Calculated properties

ScLaSb (#139), (100) surface plane, 6.7 Å thick film by PBE -> calculated band-gap energy 0.00 eV
Sb₂SeTe₂ (#160), 2D slab, N = 3 layers by PBE+D3 -> calculated band-gap energy 0.15 eV [experiment: bulk Sb2SeTe2 (alloy, R-3m): band gap = 0.24 eV (300 K, infrared transmission)]
K2BaSnO4 (P-1) by PBE+D3(BJ) -> calculated band-gap energy 1.77 eV
ordered ZnSe₀.₅S₀.₅ (#156), (11-20) surface plane, 9.7 Å thick film by PBE -> calculated band-gap energy 2.56 eV
α-quartz GeO2 (P3121) by GW (G0W0@PBE) -> calculated band-gap energy 5.69 eV [experiment: band gap = 6.6 eV (hexagonal, quartz type)]
ilmenite-type LiTaO3 (R-3) by HSE06@PBE -> calculated band-gap energy 6.29 eV [experiment: LiTaO3 (R3c): band gap = 4.53 eV (powder, diffuse reflectance)]
stishovite (silicon(IV) oxide), (001) surface plane, 4.0 Å thick film by HSE06 -> calculated band-gap energy 3.89 eV [experiment: bulk SiO2 (P42/mnm): optical gap = 8.75 eV (single crystal, 290 K, optical absorption threshold)]
Sn₃Ba (#194) by LDA (VWN) -> calculated band-gap energy 0.00 eV [experiment: band gap = 0 eV (metallic, no gap)]
CdCl2-type NiCl2 (R-3m), sheet, 1 layer by r²SCAN0 -> calculated band-gap energy 5.93 eV [experiment: bulk NiCl2 (R-3m): band gap = 4.7 eV]
Sn₂ZnMgO₆ (#26) by HSE06@PBE -> calculated band-gap energy 2.99 eV
Cd₆S₄TeSe (#8) by r2SCAN -> calculated band-gap energy 0.00 eV
GaBN₂ (#156), (11-20) surface plane, 7.2 Å thick film by r2SCAN -> calculated band-gap energy 2.40 eV
nickelous bromide (#166), 2D slab, N = 2 layers by LDA (VWN) -> calculated band-gap energy 0.33 eV [experiment: NiBr2 (R-3m): band gap = 3.4 eV (film, 1 layer, 6 K, constant-current STS)]
ZrO2 (Pca21), (100) surface, 10.6 Å film by PBE0@PBE -> calculated band-gap energy 6.38 eV [experiment: bulk ZrO2 (phase not stated): band gap = 5.83 eV]
cadmium dichloride (#166), 2D slab, N = 4 layers by HSE06@PBE -> calculated band-gap energy 4.86 eV [experiment: bulk CdCl2 (R-3m): band gap = 6.4 eV (single crystal, near-normal-incidence reflectance)]
ordered SnS₁.₅Se₀.₅ (#8) by HSE06@PBE -> calculated band-gap energy 1.79 eV